With DFT-PBEsol, we obtain for Cd substituting for Al (site 5 of 5) in TiNiAl5 in R3m (1 in 20) a substitution energy E_sub of 0.7 eV. Calculations on Pd6Au3In2Sb in Immm with DFT (r2SCAN) yield a DOS within ~0.4 eV of E_F of 0.389 states/eV per atom. With PET-MAD-S 1.6 (machine-learned potential), we obtain for neutral silicon on the zinc site (site 2 of 3) in tetragonal Al3 La2 Si1 Zn4 in P-4m2, no. 115 (40-atom cell, from the pure elements) an E_form of -0.1 eV. With PBE0-1/3, we obtain for monoclinic Ge1 Pb1 Rb2 Se4 Sn1 in Cm, no. 8 a theoretical band gap of 2.3 eV. Calculations on a (001)-oriented surface of tetragonal Cd4 Hg1 O5 in I4/m, no. 87 (7.1 Å film) with N12 (remark: doubtful: it includes the strain energy of another functional's geometry) yield a surface energy of 0.6 J/m². Calculations on monoclinic Au1 Pt4 in C2/m, no. 12 with EAM (force field) yield a K_0 of 231 GPa. Calculations on a neutral Mg-on-In antisite in MgIr2In in Fm-3m (32-atom cell) with DFT-PBEsol yield a DOS within ~0.4 eV of E_F of 0.449 states/eV per atom. Calculations on tetragonal Ag2 Rh1 Zn5 in I4/mmm, no. 139 with PET-MAD-S 1.6 (machine-learned potential) yield an atomic volume of 15 Å3/atom. With SevenNet-l3i5 (machine-learned potential), we obtain for RbK4CuSb2 in R-3m a formation energy per atom of -0.4 eV per atom. Calculations on monoclinic In1 La2 Sc1 Se6 in Pm, no. 6 with MACE-MPA-0 (machine-learned potential) yield a G_VRH of 15.42 GPa, an isotropic Young's modulus in the Voigt–Reuss–Hill (VRH) scheme of 40.60 GPa, a highest zone-center phonon frequency of the computed cell of 255.8 1/cm, a ν (Hill average) of 0.316, a polycrystalline longitudinal elastic wave velocity v_l of 3.290 km s⁻¹ and a S-wave velocity of the polycrystalline material of 1.705 km s⁻¹. With hybrid DFT (HSE06), we obtain for trigonal Ba1 Bi1 H1 Mg1 in P3m1, no. 156 a theoretical smallest direct gap of 2.247 eV and a directionally averaged hole effective mass (harmonic mean) of 0.331 mₑ. Calculations on trigonal Ag2 Se1 Te3 Y2 in P-3m1, no. 164 with DFT-PBEsol yield a formation energy per atom of -1.0 eV per atom. With r2SCAN+rVV10, we obtain for a (010)-oriented surface of monoclinic Ag2 Ba4 O1 in P21/m, no. 11 (11.7 Å film) a DOS within ~0.2 eV of E_F of 0.708 states/eV per atom. Calculations on NaCl-type UAs with HISS yield a DOS within ~0.2 eV of E_F of 0.430 states/eV per atom, a spin polarization ratio near the Fermi energy of 64.28 % and a maximum spin magnetic moment on a single atom of 2.499 μB. Experimentally, it has an ordered moment of 2.2 μB (for U). With hybrid DFT (HSE06), we obtain for a neutral missing nitrogen atom (next to 4 Ga) in rhombohedral Al1 As3 Ga4 N2 in R3m, no. 160 (30-atom cell, from the pure elements) (remark: doubtful: it includes the strain energy of another functional's geometry) an E_form of 0.9 eV. Calculations on a (100)-oriented surface of orthorhombic Ga1 In1 S1 Se1 in Pmn21, no. 31 (3.9 Å film) with DFT-PBEsol yield an E_vac − E_CBM of 4.5 eV. Calculations on a neutral missing germanium atom in cubic Ge1 Ir1 Mg1 Ru1 in F-43m, no. 216 (32-atom cell) with PBEsol+DMFT yield a largest screened d-shell local moment in the paramagnetic phase of 0.198 μB and a largest instantaneous d-shell moment m_inst of 1.408 μB. Calculations on a neutral missing carbon atom (next to 6 Nb) in trigonal C1 Hf1 In1 Nb1 in P-3m1, no. 164 (32-atom cell) with rev-vdW-DF2 yield a DOS within ~0.4 eV of E_F of 0.514 states/eV per atom. Calculations on a (100)-oriented surface of orthorhombic Pd3 Ti2 in Cmcm, no. 63 (14.1 Å film) with DFT (r2SCAN) yield a DOS within ~0.2 eV of E_F of 1.034 states/eV per atom. Calculations on a nickel-on-vanadium substitution (site 1 of 2) in rhombohedral Mn1 O6 V2 Zr1 in R3, no. 146 (1 in 8) with r2SCAN+rVV10 yield a theoretical energy of the lowest unoccupied state relative to the highest occupied state of 0.000 eV. Calculations on a (11-20)-oriented surface of hexagonal Cu1 Ga1 Mn1 in P-6m2, no. 187 (8.1 Å film) with hybrid DFT (HSE06) (remark: doubtful: it includes the strain energy of another functional's geometry) yield a surface energy of 1.2 J/m². Calculations on a (001)-oriented surface of orthorhombic La1 Pd1 Sn1 in Pnma, no. 62 (11.9 Å film) with hybrid DFT (HSE06) yield a DOS within ~0.2 eV of E_F of 0.320 states/eV per atom. With DFT (LDA), we obtain for orthorhombic In2 S3 in Pbam, no. 55 a theoretical smallest direct gap of 1.015 eV. In experiments on In2 S3 (β, I41/amd), the smallest direct gap is 2.03 eV (300 K, optical). Calculations on tetragonal Cd1 Pd10 Zn1 in P4/mmm, no. 123 with DFT-PBEsol yield an atomic volume of 15 Å3/atom.